Calculated properties

Task: estimate the PBEsol result for MgIr2Sn2 [P-3m1].
Answer: lowest optical phonon at the zone centre (negative if imaginary) 75.93 cm⁻¹

Q: What does PBEsol give for NbMoCN [R3m, #160]?
A: The energy of formation is -0.5 eV per atom.

Task: estimate the LDA result for VRhSb [F-43m] (at 2.5 GPa).
Answer: net moment 0.3 μB per atom

Task: estimate the PET-MAD-S 1.6 (machine-learned potential) result for Cs2Y2CaMgSe6 [Amm2, #38].
Answer: energy of formation -1.9 eV per atom

Task: estimate the AM05 result for dipotassium disulfide (KS) [P63/mmc, #194].
Answer: energy of formation -0.9 eV per atom
In the lab, K2S2 (P-62m) shows a formation enthalpy of -432 kJ/mol (powder, 298.15 K, National Bureau of Standards selected value from evaluated thermochemical measurements).

Q: What does MVS give for PtNi3O6 [R3] (+1% biaxial strain in the (0001) plane)?
A: The largest spin moment on one atom is 1.605 μB.

Task: estimate the PET-OMat-S (machine-learned potential) result for delta′-Ti2N [I41/amd] (+1% biaxial strain in the (001) plane).
Answer: volume 13 Å³ per atom
In the lab, unstrained Ti2N (I41/amd) shows a volume of 12.58 Å³/atom (diffraction).

Task: estimate the AM05 result for K2GeAs2 [Ibam, #72] (remark: doubtful: it includes the strain energy of another functional's geometry).
Answer: energy of formation -0.4 eV per atom

Task: estimate the PBEsol result for Ba2CoGa [R3m, #160] ([11-20] axis strained uniaxially by -0.5%).
Answer: lowest optical phonon at the zone centre (negative if imaginary) 35.50 cm⁻¹

Task: estimate the HSE06 result for ordered MgSe0.5Te0.5 [P3m1, #156].
Answer: calculated smallest direct gap 2.631 eV

Q: What does r2SCAN give for CuS [Fm-3m]?
A: The calculated band gap is 0.0 eV.

Q: What does rSCAN give for scandium monoselenide (ScSe) [P63mc, #186]?
A: The volume is 27 Å³ per atom.
Measurements on ScSe (Fm-3m) find a volume of 20.09 Å³/atom (diffraction).

Task: estimate the PET-MAD-S 1.6 (machine-learned potential) result for Mg4N2BrI [R-3m].
Answer: shear modulus (Hill average) 49.61 GPa, Young's modulus (Hill average) 121.4 GPa, elastic constant C11 185.8 GPa, elastic constant C12 39.41 GPa, elastic constant C13 18.59 GPa and elastic constant C33 143.8 GPa

Task: estimate the PET-MAD-S 1.6 (machine-learned potential) result for InAl3AsPSb2 [Cm, #8].
Answer: longitudinal speed of sound in a polycrystal 4.821 km/s, transverse speed of sound in a polycrystal 2.660 km/s and elastic Debye temperature 295.3 K

Task: estimate the GFN1-xTB (tight binding) result for SnSi6C [Pm] (-2.25% biaxial strain in the (100) plane, other dimensions held) (remark: without LO-TO splitting).
Answer: top optical phonon 650 cm⁻¹

Q: What does SevenNet-0 (machine-learned potential) give for HfPt2Cu [I4/mmm, #139]?
A: The elastic constant C44 is 48.84 GPa, the Poisson's ratio (Hill average) is 0.412, the longitudinal speed of sound in a polycrystal is 4.033 km/s, the transverse speed of sound in a polycrystal is 1.558 km/s and the elastic Debye temperature is 209.4 K.

Task: estimate the LDA result for PdInSn [P42/mmc, #131].
Answer: energy of formation -0.4 eV per atom

Task: estimate the PET-OMat-S (machine-learned potential) result for NiPd3Co4 [C222].
Answer: volume 13 Å³ per atom

Task: estimate the HSE03 result for HgTlAs3O6 [R3].
Answer: volume 20 Å³ per atom

Task: estimate the HSEsol result for NbCo3Al2 [P4/mmm, #123] (remark: without LO-TO splitting).
Answer: top optical phonon 407 cm⁻¹

Q: What does LDA (VWN) give for L10 VPt (+2% (001) biaxial strain)?
A: The density of states within about 0.2 eV of the Fermi level is 0.837 states/eV per atom and the mean Fermi velocity is 3.867 10⁵ m/s.

Q: What does PBEsol give for Ag3SeO4F [P-43m]?
A: The shear modulus (Hill average) is 3.20 GPa, the Young's modulus (Hill average) is 9.46 GPa, the elastic constant C11 is 76.63 GPa, the elastic constant C12 is 71.77 GPa, the elastic constant C44 is 3.85 GPa and the Poisson's ratio (Hill average) is 0.478.

Task: estimate the HSE06 result for Sc2InSe [R-3m, #166].
Answer: calculated band gap 0.0 eV

Task: estimate the HSE06 result for KMg4Sb3 [R-3m, #166] (+3% (0001) biaxial strain).
Answer: strain normal to the (0001) plane -1.653 %

Q: What does PBEsol give for Ba2MgS2Cl2 [I4/mmm, #139]?
A: The hole mass (harmonic mean over directions) is 0.790 m_e, the shear modulus (Hill average) is 19.17 GPa, the Young's modulus (Hill average) is 49.90 GPa, the elastic constant C11 is 81.88 GPa, the elastic constant C12 is 20.19 GPa and the elastic constant C13 is 24.40 GPa.

Q: What does HISS give for CaAg2Ge2 [I4/mmm, #139] (keeping the CaNi2Ge2 lattice)?
A: The calculated band gap is 0.0 eV.

Task: estimate the rev-vdW-DF2 result for KRhS2 [P-3m1, #164].
Answer: energy of formation -0.9 eV per atom

Q: What does r2SCAN give for Ir3CuAl4 [P4/mmm, #123]?
A: The resistivity at 300 K is 13 μΩ cm.

Q: What does r2SCAN give for Pd2AgAl [P4/mmm, #123]?
A: The elastic Debye temperature is 316.9 K.

Task: estimate the HSE06 result for LaV2CoIr [Cmcm, #63].
Answer: density of states within about 0.2 eV of the Fermi level 0.586 states/eV per atom

Q: What does PET-MAD-S 1.6 (machine-learned potential) give for Al4N2PAs [P-42m, #111]?
A: The volume is 15 Å³ per atom.

Q: What does r2SCAN-L give for WNbSi4 [P4/nmm, #129]?
A: The volume is 14 Å³ per atom.